crystal & symmetry & case & method & result & lab value \\
\hline
wurtzite lithium chloride & - & - & PET-OMAD-S (machine-learned potential) & volume per atom 20 Å3/atom & LiCl (Fm-3m): volume 17.00 Å³/atom (diffraction) \\
KBiZr2O6 & #25 & - & DFT-PBE & unit cell dimension a 4.144 Å; b 8.415 Å; cell parameter along the c axis 4.252 Å; crystal density 5.897 g/cm3; mean nearest-neighbour distance 2.157 Å; shortest Zr–X distance (X in the first shell) 1.983 Å & - \\
cubic zinc sulfide & - & - & DFT-PBEsol & E − E(P63mc, form 1) -1.10 meV/atom & - \\
Mn6SnGeC2 & #123 & -4.5% biaxial strain in (001), no Poisson relaxation & DFT-PBEsol & mean nearest-neighbour distance 1.980 Å; shortest Mn–X distance (X in the first shell) 1.814 Å; longest center-to-vertex distance in the Mn coordination polyhedron 1.904 Å & - \\
ZrGeO4 (zirconium germanate) & #115 & - & hybrid DFT (HSE06) & theoretical minimum vertical band gap 2.412 eV & - \\
AuInTeSe & #160 & - & DFT (r2SCAN) & volume per atom 25 Å3/atom & - \\
In8Te2Se3S3 & Pm & +1.5% biaxial strain in the (001) plane, other dimensions held & PBE+D3(BJ) & E_strained − E_unstrained 2.654 meV/atom; average in-plane normal stress (+ tensile, − compressive) 1.201 GPa & - \\
TiCoNiSi6 & #156 & P = 7.5 GPa & DFT-PBE & relative change in volume ΔV/V_0 -4.614 % & - \\